Computed values

PET-OMAD-S (machine-learned potential) gives RuTiHfN$_3$ (space group P3m1) an atomic volume of 10.1 Å3/atom. PBE+D3(BJ) predicts that Re$_2$Mo$_2$S$_7$Se (space group P3m1) has an atomic volume of 17.3 Å3/atom. revPBE predicts that NbMnLiO$_4$ (space group Imma) (remark: not the ground state; doubtful) has an atomic volume of 12.6 Å3/atom. rev-vdW-DF2 predicts that PCl$_3$ (phosphorus trichloride) (space group P6$_3$) has an atomic volume of 28.7 Å3/atom. DFT (PBE) gives NbRuO$_4$ (space group Cmmm) ([100] axis strained uniaxially by +0.8%) an atomic volume of 11.5 Å3/atom. SevenNet-l3i5 (machine-learned potential) gives Al$_4$InP$_5$ (space group R3m) ([0001] axis strained uniaxially by -3%) an atomic volume of 21.4 Å3/atom. DFT (PBE) gives tetragonal thallium monoselenide an atomic volume of 30.5 Å3/atom. In the lab, it shows a volume of 28.02 Å³/atom (diffraction). DFT (PBEsol) gives SnGe3Te4 (space group R-3m) (+1.6% biaxial strain in the (10-10) plane) an atomic volume of 27.6 Å3/atom. DFT (PBEsol) gives NaFeO$_2$ (sodium ferrite) (space group C2/m) an atomic volume of 10.4 Å3/atom. In the lab, NaFeO2 (Pna21) shows a volume of 13.60 Å³/atom (diffraction). PET-OMAD-S (machine-learned potential) predicts that simple cubic Bi (space group Pm-3m) has an atomic volume of 33.3 Å3/atom. In the lab, Bi (R-3m) shows a volume of 35.39 Å³/atom (diffraction). DFT (LDA) gives LiBaH3 (space group Pm-3m) an atomic volume of 11.8 Å3/atom. DFT (PBE) predicts that Cu$_3$Pt (space group Pm-3m) has an atomic volume of 13.0 Å3/atom. DFT (r2SCAN) gives Li2SrSnS4 (space group I-42m) (at 1 GPa) an atomic volume of 21.9 Å3/atom. Experimentally, Li2SrSnS4 (I-42m) at ambient pressure has a volume of 21.94 Å³/atom (296 K, diffraction). DFT (PBE) predicts that alpha-iron disilicide ([100] axis strained uniaxially by +0.75%) has an atomic volume of 12.7 Å3/atom. In experiments on unstrained FeSi2 (P4/mmm), the volume is 12.88 Å³/atom (diffraction). GFN1-xTB (tight binding) gives rhombohedral bismuth(III) selenide (space group R-3m) (pressurized to 1.5 GPa) an atomic volume of 25.0 Å3/atom. Experiment gives Bi2Se3 (R-3m) at ambient pressure a volume of 28.38 Å³/atom (diffraction). DFT (PBE) predicts that β-NaFeO2-type magnesium silicon nitride (+0.8% isotropic strain within the (001) plane) has an atomic volume of 11.0 Å3/atom. PET-OMAD-S+D3(BJ) (machine-learned potential) gives CsO$_3$Cl (space group Pmn2$_1$) an atomic volume of 18.2 Å3/atom. Experiment gives CsO3Cl (R3m) a volume of 19.67 Å³/atom (298 K, diffraction). PET-MAD-S 1.6 (machine-learned potential) gives Re$_3$B (space group Cmcm) ([100] axis strained uniaxially by -1.5%) an atomic volume of 12.3 Å3/atom. In the lab, unstrained Re3B (Cmcm) shows a volume of 12.21 Å³/atom (diffraction). PET-OMAD-S (machine-learned potential) gives Ti$_4$SiAl$_3$ (space group Cmmm) an atomic volume of 15.3 Å3/atom. DFT (LDA) predicts that Zn$_3$BeS$_4$ (space group P3m1) has an atomic volume of 17.4 Å3/atom. PET-MAD-S 1.6+D3(BJ) (machine-learned potential) gives GaIn$_3$TeSe$_3$ (space group Cm) an atomic volume of 29.7 Å3/atom. PET-OMat-S (machine-learned potential) predicts that IrCoRu (space group I4mm) has an atomic volume of 13.1 Å3/atom. DFT (r2SCAN) predicts that Pb2CdCl6 (space group I4/mmm) has an atomic volume of 27.0 Å3/atom. DFT (LDA) predicts that PtZrSe$_4$ (space group C2/m) has an atomic volume of 21.7 Å3/atom. DFT (LDA) gives GaIn$_4$BAs$_6$ (space group Cm) an atomic volume of 24.0 Å3/atom. PET-OMAD-S (machine-learned potential) gives SnZnAsSb (space group R3m) ([1-100] axis strained uniaxially by +2%) an atomic volume of 28.0 Å3/atom. DFT (PBEsol) gives anatase titania (-0.5% isotropic strain within the (110) plane) an atomic volume of 11.3 Å3/atom. Experimentally, unstrained TiO2 (I41/amd) has a volume of 11.35 Å³/atom (298 K, diffraction). MACE-MPA-0 (machine-learned potential) gives rhombohedral AlGaIn2O6 (space group R3, no. 146) an atomic volume of 11.2 Å3/atom. MACE-MPA-0 (machine-learned potential) predicts that Cu$_5$IrFe$_2$ (space group I4/mmm) (pressurized to 8 GPa) has an atomic volume of 12.1 Å3/atom. PET-OMat-S (machine-learned potential) predicts that W2CrO9 (space group Cmmm) has an atomic volume of 15.1 Å3/atom. PBE+D3(BJ) predicts that WMoSe$_4$ (space group P-6m2) has an atomic volume of 19.7 Å3/atom. GFN1-xTB (tight binding) gives SiGe (space group P3m1) an atomic volume of 23.1 Å3/atom.